According to DFT-PBE, V_N⁰ (site 2 of 3) in Mo₂Ta₂CN₃ (space group P3m1) (pure-element reservoirs, 32-atom supercell) has a defect formation energy of 3.05 eV.

At the DFT (LDA) level, rocksalt indium nitride (remark: doubtful: it includes the strain energy of another functional's geometry) shows a ΔHf of 0.02 eV per atom. In experiments on InN (P63mc), the formation enthalpy is -17 kJ/mol.

At the optB88-vdW level, a sheet of InGaSe2 (space group P63mc) (4 layers) (remark: doubtful) shows a hole eff. mass (directional harmonic avg.) of 1.687 m₀.

According to LDA (VWN), CsCl-type MgPd (space group Pm3̄m) (remark: doubtful) has an average Fermi velocity of 7.907 10⁵ m/s.

At the DFT-PBEsol level, V_Cd⁰ in Lu-Ni-Cd compound Lu₄NiCd (space group F4̄3m) (pure-element reservoirs, 24-atom supercell) shows a defect formation energy of 1.97 eV.

At the WC level, the (100) surface of TiFeSb4 (space group I422) (6.6 Å film) shows a DOS within ~0.2 eV of EF of 0.864 states/eV per atom, a spin polarization around the Fermi energy of -17.36 % and a largest atomic spin magnetic moment of 2.013 μB.

At the DFT-r2SCAN level, CaF2-type nickel disilicide shows a DOS within ~0.2 eV of EF of 0.277 states/eV per atom and an average Fermi velocity of 6.839 10⁵ m/s.

At the DFT-PBEsol level, the (001) MnP-type palladium monogermanide surface (space group Pnma) (film 9.3 angstroms in thickness) shows a workfunction of 4.59 eV.

According to DFT-r2SCAN, the (101) defect stannite zinc indium selenide surface (space group I4̄2m) (film 10.2 angstroms in thickness) has a specific surface energy of 0.51 J m⁻².

According to optB88-vdW, the (010) Nb₂AsP surface (space group Imm2) (film 5.1 angstroms in thickness) has a workfunction of 4.65 eV.

According to DFT-PBE, V_Ge⁰ (site 1 of 2) in 4H-germanium (supercell of 32 atoms) has a computed E_gap (HOMO-LUMO) of 0.000 eV.

According to DFT-r2SCAN, a neutral Ti-on-Al antisite (next to 7 Al and 5 Ti) in TiAl3 (space group C2/m) (24-atom cell) has a mean radial shift ⟨Δr⟩ of the defect's first neighbours (negative if inward) of 0.012 Å and a maximum change in position of a host atom of 0.108 Å.

At the PBE+D3 level, the (100) In₅P₃Sb₂ surface (space group I4̄m2) (film 4.3 angstroms in thickness) shows a conduction band minimum below the vacuum level of 3.50 eV.

According to AM05, the (100) SnGeO₄ surface (space group I4̄m2) (film 3.9 angstroms in thickness) has an ionization potential of 7.37 eV.

At the DFT-r2SCAN level, the (100) lutetium nickel borocarbide surface (space group I4/mmm) (film 3.4 angstroms in thickness) shows a specific surface energy of 2.39 J m⁻².

At the DFT-PBEsol level, the (100) zinc antimonate surface (space group P4₂/mnm) (film 7.0 angstroms in thickness) shows an ionization potential of 8.11 eV.

According to DFT-r2SCAN, the (001) MnP-type nickel monosilicide surface (film 5.6 angstroms in thickness) has a workfunction of 4.36 eV. Experimentally, NiSi (Pnma) has a work function of 4.84 eV (approximate value).

According to DFT-PBE, a neutral Ga vacancy (site 3 of 3) in Ga3Al5As4Sb4 (space group P3m1) (48-atom cell) (remark: doubtful: the moment doesn't fit the electron count, so bands are partly filled on this k-mesh) has a total spin moment per cell of 1.61 μB and a largest atomic spin magnetic moment of 0.272 μB.

At the PBE+D3(BJ) level, a two-dimensional structure of ZrSn₂Se₆ (zirconium tin selenide) (space group C2/m) (N = 2 layers) shows a conduction band minimum below the vacuum level of 5.58 eV.

According to DFT-PBE, V_Bi⁰ in thallium bismuth sulfide (space group R3̄m) (biaxial ε∥ = +1.5% on (0001), 28 atoms/cell) has a mean radial shift ⟨Δr⟩ of the defect's first neighbours (negative if inward) of 0.309 Å and a maximum change in position of a host atom of 0.315 Å.

According to DFT-PBE, a (100)-oriented surface of Ga₂AlAs₃ (gallium aluminum arsenide) (space group Imm2) (film 4.1 angstroms in thickness) has a mean NN distance of 2.430 Å, a film thickness measured between the outermost atomic centers of 2.555 Å and a minimum atomic pair distance r_min of 2.423 Å.

At the PBE0@PBE level, a two-dimensional structure of alpha-germanium selenide (1-layer) shows a computed lowest direct band-gap energy E_dir of 2.205 eV. As measured, GeSe (Pnma) has a smallest direct gap of 1.52 eV (nanostructure, 4 layers, diffuse reflectance).

At the DFT-r2SCAN level, the (100) surface of YRu2Si2 (space group I4/mmm) (8.3 Å film) shows a DOS within ~0.2 eV of EF of 0.676 states/eV per atom.

At the TPSS level, Bᵢ⁰ in GaBSb₂ (space group P4̄m2) (pure-element reservoirs, 32-atom supercell) (remark: doubtful: it includes the strain energy of another functional's geometry) shows a defect formation energy of 1.98 eV.